HSE06 run on cadmium cyanamide (CdCN2) (space group R-3m), Pt_Cd, 1 out of 16 finished: calculated widest gap in the density of states around E_F = 2.255 eV, calculated E_gap (HOMO-LUMO) = 2.255 eV, net magnetic moment of the simulation cell (spin only) = 2 μB, highest spin moment of any atom = 1.266 μB
LDA run on Ba2AuP (space group R-3m), neutral H_i, periodic cell with 28 atoms finished: calculated widest gap in the density of states around E_F = 0.611 eV, calculated E_gap (HOMO-LUMO) = 0.000 eV
r2SCAN+D4 run on ordered GaTe0.375Se0.125S0.5 (space group P1) finished: calculated widest gap in the density of states around E_F = 1.291 eV, calculated E_gap (HOMO-LUMO) = 1.291 eV
HSE06 run on cristobalite-type germania (space group P41212), In_Ge, 1 out of 8 (remark: doubtful) finished: calculated widest gap in the density of states around E_F = 2.359 eV [experimental value: undoped GeO2 (amorphous): optical gap = 5.63 eV]
rVV10 run on KLuW2O8 (space group C2/c) finished: calculated widest gap in the density of states around E_F = 3.584 eV, calculated E_gap (HOMO-LUMO) = 3.584 eV
PBEsol run on Mg2Cd4SSe5 (space group Pm), neutral V_Se (site 3 of 5), periodic cell with 48 atoms finished: calculated widest gap in the density of states around E_F = 1.453 eV, calculated E_gap (HOMO-LUMO) = 1.453 eV
r2SCAN+rVV10 run on digallium pentatelluride (Ga2Te5) (space group I4/m) finished: calculated widest gap in the density of states around E_F = 1.276 eV, calculated E_gap (HOMO-LUMO) = 1.276 eV [experimental value: Ga2Te5 (I4/m): smallest direct gap = 1.36 eV (film, optical absorption corrected for scattering)]
PBEsol run on Sn2TiO4 (space group P42/mbc), Ir_Sn, 1 out of 8 (remark: doubtful) finished: calculated widest gap in the density of states around E_F = 0.650 eV [experimental value: undoped Sn2TiO4 (P42/mbc): band gap = 1.5 eV (powder, surface photovoltage spectroscopy)]
rMS-RPBEl run on gallium(II) sulfide (GaS) (space group R-3m), Ir_S, 1 out of 14 finished: calculated widest gap in the density of states around E_F = 1.318 eV, calculated E_gap (HOMO-LUMO) = 0.000 eV [experimental value: GaS (3-layer polytype, R-3m): band gap = 2.55 eV (film, room-temperature photoluminescence)]
TM run on Sr2ZrSnO6 (space group C2/m), neutral Zr-on-Sr antisite, 30-atom cell finished: calculated widest gap in the density of states around E_F = 2.044 eV, calculated E_gap (HOMO-LUMO) = 1.627 eV
DD-PBE0 run on ordered Mg0.375Cd0.25Zn0.375S (space group Pm) finished: calculated widest gap in the density of states around E_F = 3.371 eV, calculated E_gap (HOMO-LUMO) = 3.371 eV
HSE06 run on Cu2CdSnTe4 (space group I-42m) (remark: doubtful) finished: calculated widest gap in the density of states around E_F = 0.686 eV
HSE06 run on Hf3TiO8 (space group Pm) finished: calculated widest gap in the density of states around E_F = 3.940 eV, calculated E_gap (HOMO-LUMO) = 3.940 eV
r2SCAN run on Cu3NbS3Se (space group R3m), neutral V_Nb, periodic cell with 32 atoms finished: calculated widest gap in the density of states around E_F = 1.104 eV, calculated E_gap (HOMO-LUMO) = 0.000 eV
HSE06 run on K2MgGeS4 (space group C2), In_Ge, 1 out of 4 finished: calculated widest gap in the density of states around E_F = 3.400 eV, calculated E_gap (HOMO-LUMO) = 0.240 eV, net magnetic moment of the simulation cell (spin only) = 1 μB, highest spin moment of any atom = 0.128 μB
HSE06 run on ordered In0.75Al0.25N (space group P3m1), Pb_In (site 1 of 6), 1 out of 18 finished: calculated widest gap in the density of states around E_F = 0.495 eV, calculated E_gap (HOMO-LUMO) = 0.000 eV